r2SCAN+rVV10 gives Lu2SbI2 [P-3m1, No. 164] a cell volume per atom of 32.5 Å3/atom.
r2SCAN+rVV10 gives CdAlCl4 [P-1, No. 2] a cell volume per atom of 26.7 Å3/atom.
r2SCAN meta-GGA gives Cd2(SO4)S [I-42d, No. 122] a cell volume per atom of 17.9 Å3/atom.
r2SCAN+rVV10 gives Li2HgSCl2 [Cmc21] a cell volume per atom of 22.5 Å3/atom.
r2SCAN meta-GGA predicts that LiRh2Sb [Fm-3m] has a cell volume per atom of 14.5 Å3/atom.
r2SCAN meta-GGA predicts that Sr2GeP4 [I-42d, No. 122] has a cell volume per atom of 24.8 Å3/atom.
r2SCAN meta-GGA gives KNa2Sb [Fm-3m, No. 225] a cell volume per atom of 28.7 Å3/atom.
r2SCAN meta-GGA gives V6OsPd [Pm-3, No. 200] a cell volume per atom of 13.5 Å3/atom.
r2SCAN meta-GGA predicts that ScAl2BC2O2 [P-3m1, No. 164] has a cell volume per atom of 11.4 Å3/atom.
r2SCAN+rVV10 gives K2LiP [Cmcm] a cell volume per atom of 28.0 Å3/atom.
r2SCAN+rVV10 gives scandium sulfate [R-3c, No. 167] a cell volume per atom of 14.5 Å3/atom. In the lab, Sc2(SO4)3 (R-3c) shows a volume of 14.46 Å³/atom (diffraction).
r2SCAN+rVV10 gives ThBC [Cmcm, No. 63] a cell volume per atom of 14.6 Å3/atom.